[PBE+D3(BJ)] 10H-CSi [P3m1, no. 156]: volume = 10 Å³/atom [experimental value: volume 10.34 Å³/atom (diffraction)]
[DFT (LDA)] CdPbSe2 [P-6m2, no. 187]: volume = 32 Å³/atom
[DFT (LDA)] Al4Ni [C2/m, no. 12], at 10 GPa: DOS near E_F (about ±0.2 eV) = 0.349 states/eV per atom
[r²SCAN+D3(BJ)] In2SSe [R3m, no. 160]: enthalpy of formation = -0.7 eV/atom